First-principles data

crystal, space group, functional, K0 [GPa], experimental value
Au1 Fr1, Pm-3m, r²SCAN, 14, -
Fe1 O3 Ti1, P-1, r2SCAN+U, 185, "Fe1 O3 Ti1 (ilmenite, R-3): bulk modulus = 170 GPa"
Bi1 Cr1 O3, R3c, r2SCAN+rVV10, 148, -
Na1 Se6 Ti1 Zr2, P-31m, r²SCAN, 27, -
GeO2, I4/m, r²SCAN, 148, "GeO2 (tetragonal, P42/mnm): bulk modulus = 259 GPa"
F3 Sc1, Pnma, r²SCAN, 95, "F3 Sc1 (Pm-3m): bulk modulus = 60 GPa (powder, high-pressure diffraction in silicone oil)"
Ca1 O6 Si2 V1, C2/c, r2SCAN+U, 117, -
O5 Sc2 Se1, P2_1/c, r2SCAN+rVV10, 96, -
Al1 Cr1 Ga2 Ru4, I4_1/amd, r²SCAN, 212, -
Fe3 Mo1 O6, Cm, r2SCAN+U, 159, -
hexagonal FeInO3, P63/mmc, r2SCAN+U+rVV10, 192, -
Al2 C1 Nb3, P4_132, r²SCAN, 199, -
Mn2InGaAl2Te6Se2, Pm, r2SCAN+rVV10, 35, -
orthorhombic perovskite LaInO3, -, r²SCAN, 159, -
CaSi2O5, Pbam, r²SCAN, 207, "CaSi2O5 (titanite structure, A2/a, C2/c): bulk modulus = 178.2 GPa (isothermal, high-pressure phase, K' fixed at 4, high-pressure X-ray diffraction)"
Ge1 Hf1 Os2, Fm-3m, r2SCAN+rVV10, 261, -